How well do first-principles methods describe (NH4)2Cu3(PO3F)4 (P21/c)?

Volume
- calculated, r2SCAN+U+rVV10: 9.98 Å³/atom
- calculated, r2SCAN+rVV10: 9.98 Å³/atom
- experiment: 10.22 Å³/atom (120 K, diffraction)